First-principles data

Formula, Symmetry, System, lab value, Method, Theoretical bandgap [eV]
Nb3Al5, Cmmm, -, -, r2SCAN, 0.00
GaAl2N3, P-3m1, at 8 GPa, "GaAl2N3 (alloy, P63mc): band gap = 4.87 eV (film, optical transmittance and reflectance)", DSH, 5.15
GdRbS2, R-3m, -, "GdRbS2 (R-3m): band gap = 3.86 eV (doped, band edge in photoluminescence excitation)", B1WC, 2.92
As2In3N, P3m1, +2% isotropic strain within the (10-10) plane, -, LDA, 0.00
RbPbTlBr6, P312, "+1.5% biaxial strain in the (11-20) plane, other dimensions held", -, GW (G0W0 from r2SCAN), 3.43
PtScSn, P6_3mc, -, -, LDA, 0.00
Sc2N, R-3m, -, -, HSE06, 0.00
Cd2HgSe4Zn, Cm, -1.6% isotropic strain within the (001) plane, -, HSE06, 1.09
LiNiScSi, F-43m, -1.2% isotropic strain within the (001) plane, -, r2SCAN, 0.81
InZn3, I4/mmm, -, -, r2SCAN, 0.00
wurtzite BeO, P63mc, -1% biaxial strain in the (10-10) plane, "unstrained BeO (P63mc): band gap = 10.59 eV (ground-state structure, not zinc-blende; at Γ)", rMS-RPBEl, 7.93
NiSiTa, F-43m, -, -, HSE12s, 0.00
LaMo2N6Y, Pm, "ε_[001] = -1.2%, uniaxial", -, HSE06, 2.26
Te2Ti3, I4/mmm, keeping the Hf3Te2 lattice, -, HSEsol, 0.00
CdSe, R3m, -3% uniaxial strain along [1-100], "unstrained CdSe (phase not stated): band gap = 1.83 eV (single crystal, 80 K, direct)", TASK, 1.93
Hg3STe4Zn2, Cm, -, -, GW (G0W0 from r2SCAN), 0.59
Cd4Se5Sn, I-4, -, -, LMBJ, 1.90
α-BaO8P2Zr, -, -, -, r2SCAN0, 7.34
Au4Rb4SSe2Te, Imm2, pressure: 2 GPa, -, HSE06, 2.55
Hg4MgS4Te, Imm2, -, -, HISS, 0.72
Bi4KRb3Sr4, I4mm, +1.2% isotropic strain within the (001) plane, -, HSE06, 1.11
BNb, P2_1/m, -, "BNb (Cmcm): band gap = 0 eV (a metal, no gap)", HSE06, 0.00
MoP, P6_3/mmc, -, "MoP (P-6m2): band gap = 0 eV (a metal, no gap)", r2SCAN, 0.00
GePd, P2_13, pressure: 10 GPa, -, vdW-DF3-opt2, 0.00
Ga3InP3Sb, R3m, "+1% biaxial strain in (0001), no Poisson relaxation", -, r2SCAN+SOC, 0.00
Hf6N2O, P-31m, pressure: 7.5 GPa, -, HSE06, 0.00
Ga3AlP2Sb2, Cmm2, -, -, GW (G0W0 from HSE06), 1.09
Ge2Pt, Pnnm, "+2% biaxial strain in (001), no Poisson relaxation", "unstrained Ge2Pt (Pnnm): band gap = 0 eV (metallic, no gap)", HSE06, 0.00
CdMgO3Zn, P2_1/m, -, -, HSEsol, 2.51
BiIn2Ni4SbTi4, I-4, -, -, LDA, 0.45
PtNiCuAl3, P3m1, +2.4% uniaxial strain along [1-100], -, r2SCAN+rVV10, 0.00
HfN2Zn, P3m1, -, -, GLLB-SC, 3.95